Simulation summary

- AgAlSiO4 [I-4]: optB86b-vdW formation energy per atom -2.44 eV atom⁻¹
- AuZn3 [Pm-3m]: DFT (r2SCAN) mass per unit volume 11.01 g/cm^3, mean nearest-neighbor separation 2.757 Å, a-axis lattice constant 3.899 Å, mean distance between the zinc site and the 12 closest atoms 2.757 Å
- Zn2SnS4 [I-4]: hybrid DFT (HSE06) calculated direct band gap 2.627 eV, harmonic average of the effective mass of holes over crystal directions 0.506 mₑ, Voigt–Reuss–Hill shear modulus 24.65 GPa, VRH Young's modulus 61.48 GPa, elastic tensor component C11 60.51 GPa, elastic tensor component C12 35.89 GPa
- Hf2Sn [I4/mcm]: PET-OMat-S (machine-learned potential) volume per atom 22.4 Å^3/atom
- Ga2At3 [I41/amd]: vdW-DF-cx (remark: doubtful: the k-mesh, or the interpolation on it, may be too coarse) mean density of states in a window of roughly ±0.2 eV centred on E_F 0.134 states/eV per atom
- TiCuB [Cmcm]: N12 mean density of states in a window of roughly ±0.2 eV centred on E_F 0.369 states/eV per atom
- HfCo2Ga [Fm-3m]: HISS calculated band gap 0.00 eV
- BaSbO3 [R-3]: evGW@r²SCAN calculated band gap 1.85 eV; vs measured: BaSbO3 (breathing-distorted cubic perovskite, Fm-3m): smallest direct gap = 2.54 eV (powder, 300 K, diffuse reflectance spectroscopy)
- zinc-blende MgSe [F-43m], +2.25% biaxial strain in the (111) plane, other dimensions held: DFT (r2SCAN) lowest q = 0 optical phonon frequency ν_opt (minus sign if imaginary) 254.2 1/cm
- Y3AuZn2 [P-3m1]: PET-OMAD-S (machine-learned potential) formation energy per atom -0.53 eV atom⁻¹
- orthorhombic CuGeO3, ε_[010] = -0.5%, uniaxial: rVV10 (remark: not the ground state; without LO-TO splitting) top zone-centre optical mode 784 1/cm; vs measured: unstrained CuGeO3 (orthorhombic, Pmma): highest zone-centre phonon = 880 cm⁻¹ (powder, 300 K, FT-Raman spectroscopy)
- ZrTiZn10 [C2/m]: PET-OMAD-S (machine-learned potential) aggregate shear-wave velocity V_S 2.572 km s⁻¹, Debye temperature from elastic wave velocities 347.9 K
- La2GaTe [P4/mmm]: DFT (PBEsol) lowest q = 0 optical phonon frequency ν_opt (minus sign if imaginary) 56.83 1/cm
- K4BaSnSe2Te2 [Pm]: DFT (r2SCAN) mass per unit volume 3.068 g/cm^3, mean nearest-neighbor separation 3.056 Å, a-axis lattice constant 9.555 Å, b-axis lattice constant 4.782 Å, lattice parameter c 10.07 Å, β angle of the conventional unit cell 103.9 degrees
- BaLa2Ag3 [P4/mmm]: DFT (PBEsol) lowest q = 0 optical phonon frequency ν_opt (minus sign if imaginary) 39.58 1/cm
- Ti2Rh2Co3Ni [Fmmm]: DFT (r2SCAN) a-axis lattice constant 7.217 Å, b-axis lattice constant 7.315 Å, lattice parameter c 7.363 Å, mass per unit volume 9.177 g/cm^3, mean nearest-neighbor separation 2.569 Å, minimum first-shell distance around Co 2.569 Å